Calculated properties

Formula, Space group, Case, Functional, Remark, Calculated lowest direct bandgap [eV], lab value
cubic perovskite lead metastannate, Pm-3m, -, PBE0@PBE, -, 4.538, "PbSnO3 (Fd-3m): band gap 2.8 eV (powder, UV-vis diffuse reflectance)"
tetragonal GaCaLiP2, I-4m2, -, GW (G0W0@PBE), -, 1.532, -
epsilon-indium monoselenide, -, -, HSE03, -, 0.895, "band gap 1.31 eV (4 K, near-band-edge photoluminescence peak)"
In2GaAlO6, P-6m2, +2.25% uniaxial strain along [0001], HSE06@PBE, -, 3.664, -
rhombohedral zinc germanium nitride, R3m, -, PBEsol0, -, 1.158, "ZnGeN2 (orthorhombic, Pna21): band gap 3.3 eV (direct)"
orthorhombic MoWS4, Pmma, pressurized to 3 GPa, optB88-vdW, -, 1.358, "MoWS4 (alloy, P63/mmc) at ambient pressure: smallest direct gap 1.92 eV (80 K, reflectance)"
orthorhombic CdCa3F8, Cmmm, uniaxial [001] strain of -3%, DFT-PBE, -, 5.122, -
orthorhombic PZT 50/50, Pmm2, -, hybrid DFT (HSE06), -, 3.623, -
trigonal Sn2PbC3, P3m1, uniaxial [0001] strain of -2%, PBE+D3, -, 0.846, -
tetragonal AlScN2, P-4m2, -, HSE03, -, 3.990, -
orthorhombic scandium niobate, Cmmm, -, DFT-PBE, -, 2.208, "ScNbO4 (monoclinic wolframite-type, P2/c): band gap 4.8 eV (powder, UV-vis diffuse reflectance)"
rhombohedral Ga2AlScO6, R3, -, hybrid DFT (HSE06), -, 5.594, -
1T-SnSe2, P-3m1, "-1.5% biaxial strain in the (0001) plane, other dimensions held", PBE+D3(BJ), -, 1.069, unstrained SnSe2 (P-3m1): smallest direct gap 1.62 eV (optical measurement)
In7P6As, R3m, -, DFT (LDA), -, 0.310, -
tetragonal Ti2ScRbO6, I-42m, -, AM05, -, 1.921, -
cubic TaNa3Se4, I-43m, -, GW (G0W0@PBEsol), -, 2.842, -
rhombohedral GaB6As5Sb2, R3m, -, DFT (r2SCAN), doubtful: the gap is so narrow that the bands may be crossed or inverted, 0.549, -
orthorhombic InSc3N4, Cmmm, -, GW (G0W0@PBE), -, 1.706, -
monoclinic ScInGe2Al2O8, Pm, pressurized to 3 GPa, DFT (r2SCAN), -, 2.558, -
monoclinic SnCdO2, P21/m, -, HSE06@PBE, -, 1.582, -
beta-antimony tetroxide, -, "+1.6% [001] uniaxial strain, lateral dimensions fixed", HSE06@PBE, -, 3.316, "unstrained SbO2 (Pna21): band gap 3.26 eV (powder, UV-vis absorption at room temperature)"
monoclinic In8P3As5, Pm, (001) plane strained biaxially by +2%, DFT (r2SCAN), -, 0.194, -
YNbO4, P21/c, +2.4% biaxial strain in the (001) plane, DFT-PBE, -, 2.169, unstrained YNbO4 (C2/c): optical gap 4.3 eV (luminescence excitation spectrum)
tetragonal SnZrBa2O6, P4/mmm, "under biaxial strain of +3% in the (100) plane, other dimensions fixed", HSE06@PBE, -, 3.543, "unstrained BaZr0.5Sn0.5O3 (alloy, Pm-3m): band gap 4.2 eV (UV-vis diffuse reflectance at room temperature)"